Within HSE06, CaMo₂O₄ (Cmcm) is found to have a formation energy of -1.90 eV/atom.
Experiment gives SrHfO3 (Pnma) a band gap of 6.1 eV (film, spectroscopic ellipsometry). Within HSE06, SrHfO₃ (Cmcm) (+1.5% (001) biaxial strain) is found to have a calculated smallest direct gap of 4.766 eV.
Within MACE-MPA-0 (machine-learned potential), Pt5Cd (P4/mmm) is found to have a bulk modulus of 209 GPa.
YPd (Cmcm) was studied in WC, where its lowest optical phonon at the zone centre (negative if imaginary) equals 94.11 cm⁻¹.
Within PBEsol, NbMo₂Al (Ama2) is found to have a density of states within about 0.2 eV of the Fermi level of 0.674 states/eV per atom, a shear modulus (Hill average) of 112.6 GPa, a Young's modulus (Hill average) of 287.8 GPa, a Poisson's ratio (Hill average) of 0.278, a longitudinal speed of sound in a polycrystal of 6.636 km/s and a transverse speed of sound in a polycrystal of 3.679 km/s.
3R-YCuO₂ was studied in HSE06, where its calculated smallest direct gap equals 4.012 eV.
Within PBEsol, Ca₃ZnV₂O₈ (R3̄m) is found to have a volume of 12.4 Å³/atom.
Within PBEsol, RbLiTeF6 (P312) is found to have a bulk modulus of 23 GPa.
Within PET-OMAD-S+D3(BJ) (machine-learned potential), Sb₂S₂Te (R3̄m) (+1.5% (0001) biaxial strain) is found to have a volume of 25.0 Å³/atom.
Within HSE06, Cu4MnSe4 (I-42m) is found to have a net magnetic moment of 0.34 μB/atom.
Within r2SCAN, Cr6AlSi (P4/mmm) (remark: doubtful; without LO-TO splitting) is found to have a highest zone-center phonon frequency of 392 cm-1.
L10 VPt was studied in PBEsol, where its lowest optical phonon at the zone centre (negative if imaginary) equals 175.5 cm⁻¹.
TiZn₂Sn (P4/mmm) was studied in PET-OMAD-S (machine-learned potential), where its volume equals 16.2 Å³/atom.
Within r2SCAN, CaHgO₂ (R3̄m) (uniaxial [112̄0] strain of +1.5%) is found to have a calculated band gap of 2.63 eV.
As measured, unstrained AlAs (F-43m) has a volume of 22.67 Å³/atom (diffraction). Within PET-OMat-S (machine-learned potential), AlAs (P4₂/mnm) (uniaxial [110] strain of -3.6%) is found to have a volume of 24.3 Å³/atom.
cubic Laves phase TaCr₂ (+2.25% (111) biaxial strain) was studied in r2SCAN+SOC, where its density of states within about 0.2 eV of the Fermi level equals 0.889 states/eV per atom, its energy relative to the unstrained cell equals 15.52 meV/atom and its mean in-plane stress, positive in tension equals 7.927 GPa.
SnH₄ (C2/c) was studied in HSE06+BSE, where its binding energy of the lowest direct exciton equals 1.270 eV, its energy of the lowest bright exciton equals 5.414 eV and its refractive index at 589 nm with excitons equals 1.854.
Within PET-OMAD-S (machine-learned potential), Sn₄SSe₃ (R3̄m) (uniaxial [11̄00] strain of -3.6%) is found to have an energy relative to the unstrained cell of 3.563 meV/atom and a uniaxial stress, positive in tension of -1.254 GPa.
Within DSH, Be2Sn2PAs3 (C2) (-1.5% biaxial strain in the (001) plane) is found to have a calculated band gap of 1.32 eV.
In5P4Sb (Imm2) was studied in LMBJ, where its mean electron effective mass equals 0.09 m_e.
TlSnCl3 (R-3) was studied in HSE06+BSE, where its binding energy of the lowest direct exciton equals 0.744 eV and its refractive index at 589 nm with excitons equals 2.351.
Within PBEsol, CsRb2TlCl4 (I4/mmm) is found to have a volume of 35.7 Å³/atom.
Within LDA, Hf₂Al (I4/mcm) is found to have a density of states within about 0.2 eV of the Fermi level of 1.090 states/eV per atom.
Within PBEsol, NaAlSi (P6̄m2) is found to have a formation energy of 0.05 eV/atom.
B₂NP (Pmn2₁) (pressurized to 9 GPa) was studied in LDA, where its calculated smallest direct gap equals 0.737 eV.
kesterite-type Cu₂ZnGeTe₄ was studied in BLYP, where its formation energy equals -0.26 eV/atom.
Within B3LYP, MgLa₂SnO₆ (R3̄) is found to have a volume of 13.2 Å³/atom.
Within vdW-DF3-opt1, Hf₅Ru₃ (P4/mmm) is found to have a formation energy of -0.58 eV/atom.
CuSiPS (R3m) was studied in PBEsol, where its bulk modulus equals 100 GPa.
MoCu₂ (I4/mmm) was studied in PBEsol, where its phonon-limited resistivity at 300 K equals 10.5 μΩ cm.
Ru₂NiAl₃ (P3̄m1) was studied in HSE06 (remark: without LO-TO splitting), where its highest zone-center phonon frequency equals 361 cm-1.
LuCuSSe (P3m1) was studied in r2SCAN, where its lattice constant a equals 3.964 Å, its lattice constant c equals 6.179 Å, its density equals 6.903 g/cm³ and its mean distance to the nearest neighbour equals 2.406 Å.